Q: What does optB88-vdW give for GeBi2Te4 (space group R-3m, rhombohedral)?
A: The lowest optical-branch frequency at the BZ center (negative for an imaginary mode) is 31.90 cm⁻¹.

Task: estimate the PET-OMat-S (machine-learned potential) result for potassium zirconium molybdenum sulfide (K2ZrMoS6) (space group P4/mmm, tetragonal) (at 6 GPa).
Answer: cell volume per atom 22.1 Å^3/atom

Task: estimate the PBE result for ordered Hf0.5Ti0.5O2 (space group P-4m2, tetragonal) (at 20 GPa).
Answer: unit-cell parameter a 3.422 Å, c-axis lattice parameter 4.974 Å, theoretical density 8.276 g/cm^3, average nearest-neighbor distance ⟨dNN⟩ 1.972 Å, shortest Hf nearest-neighbour distance 1.996 Å and longest Hf–neighbour distance in the first coordination sphere 1.996 Å
As measured, Hf0.5Ti0.5O2 (Pbcn) at ambient pressure has a density of 7.21 g/cm³.

Task: estimate the PBEsol result for CsBr2F (space group P4/mmm).
Answer: ΔHf -1.51 eV atom⁻¹

Q: What does GFN1-xTB (tight binding) give for a two-dimensional (2D) nanosheet of Mo3S4Se2?
A: The calculated Eg (direct) is 1.391 eV.

Q: What does PBEsol give for ordered Zn0.5Cd0.5S (space group P4/mmm, tetragonal) (remark: without LO-TO splitting)?
A: The highest-frequency Γ mode without LO–TO splitting is 288 cm⁻¹.

Q: What does PBE give for tetragonal perovskite TiPbO3 (+1.5% uniaxial strain along [100])?
A: The cell volume per atom is 14.1 Å^3/atom.
As measured, unstrained TiPbO3 (P4mm) has a volume of 12.67 Å³/atom (158 K, diffraction).

Task: estimate the CHGNet 0.3.0 (machine-learned potential) result for B2 RuAl (space group Pm-3m) (-1.5% biaxial strain in the (001) plane) (remark: without LO-TO splitting).
Answer: highest-frequency Γ mode without LO–TO splitting 160 cm⁻¹

Task: estimate the r²SCAN result for Ti2CN (space group P-3m1) (on the lattice of Zr2CN).
Answer: density of electronic states g(E) within roughly 0.2 eV on either side of the Fermi level 0.506 states/eV per atom and average Fermi velocity 3.129 10⁵ m/s

Task: estimate the HSE06@PBE result for ordered Mg0.5Zn0.5O (space group R-3m, rhombohedral) (-2.4% uniaxial strain along [1-100]).
Answer: calculated Eg (direct) 4.827 eV
Measurements on Mg0.5Zn0.5O (alloy, P63mc) find a band gap of 4.5 eV (film).

Q: What does SCAN give for lithium hafnium oxide (Li8HfO6) (space group R-3, rhombohedral)?
A: The calculated electronic band gap is 6.05 eV.

Q: What does PET-OMat-S (machine-learned potential) give for Ta2RuCu intermetallic (space group P4mm, tetragonal)?
A: The VRH shear modulus G is 73.75 GPa, the Hill Young's modulus EH is 197.6 GPa, the c11 is 259.8 GPa, the c12 is 193.6 GPa, the c13 is 168.0 GPa and the c33 is 273.0 GPa.

Task: estimate the PET-OMat-S (machine-learned potential) result for Ni2PCl (space group P3m1, trigonal).
Answer: lowest optical-branch frequency at the BZ center (negative for an imaginary mode) 67.98 cm⁻¹

Q: What does PBE give for lanthanum yttrium lutetium oxide (La2YLuO6) (space group Pm, monoclinic) (on the lattice of La2YScO6) (remark: doubtful)?
A: The calculated electronic band gap is 3.17 eV.

Task: estimate the MACE-MPA-0 (machine-learned potential) result for FeCoNi6 intermetallic (space group P4/mmm, tetragonal).
Answer: c44 138.7 GPa, Poisson's ratio from the Hill-averaged bulk and shear moduli 0.289, vL (polycrystal) 6.376 km s⁻¹, transverse elastic wave velocity in the polycrystal 3.474 km s⁻¹ and Debye temperature (elastic) 517.6 K

Q: What does HSE03 give for GeSe2 (space group P6_222, hexagonal)?
A: The calculated electronic band gap is 0.70 eV.
Experiment gives GeSe2 (amorphous) an optical gap of 2.1 eV (298 K).

Task: estimate the PBE+D3(BJ) result for VMo3S4Se4 (space group P3m1, trigonal).
Answer: cell volume per atom 18.3 Å^3/atom

Task: estimate the SCAN result for defect chalcopyrite Ga2HgS4 (+1% uniaxial strain along [001]).
Answer: hole conductivity effective mass (directional harmonic mean) 0.415 mₑ

Q: What does LDA give for iron nickel silicide (FeNiSi2) (space group P2_1, monoclinic) (-4.5% biaxial strain in the (001) plane, other dimensions held)?
A: The E_strain is 86.50 meV per atom and the mean in-plane stress σ∥ (positive = tensile) is -32.96 GPa.

Task: estimate the PBEsol result for MnCoNi2 (space group Pmmm) (-2.4% biaxial strain in the (001) plane) (remark: not the ground state).
Answer: calculated electronic band gap 0.00 eV

Task: estimate the HSE06 result for ordered GaAs0.75P0.25 (space group P-43m, cubic).
Answer: calculated electronic band gap 1.72 eV
In the lab, GaAs0.75P0.25 (alloy, F-43m) shows a band gap of 1.72 eV (film, photoluminescence).

Task: estimate the PBE result for vanadium tin sulfide (VSnS4) (space group Cmmm, orthorhombic) (at 3 GPa).
Answer: density of electronic states g(E) within roughly 0.2 eV on either side of the Fermi level 0.350 states/eV per atom, spin polarisation in the vicinity of the Fermi level 63.82 % and largest on-site spin moment 1.140 μ_B

Task: estimate the PBEsol result for silver tin antimonide (Ag12Sn3Sb) (space group Pmm2, orthorhombic) (+0.5% uniaxial strain along [100]).
Answer: longest Sb–neighbour distance in the first coordination sphere 3.010 Å and mean ε_trans -0.193 %

Q: What does PBE give for ScBN2 (space group P3m1, trigonal)?
A: The hole conductivity effective mass (directional harmonic mean) is 1.124 mₑ.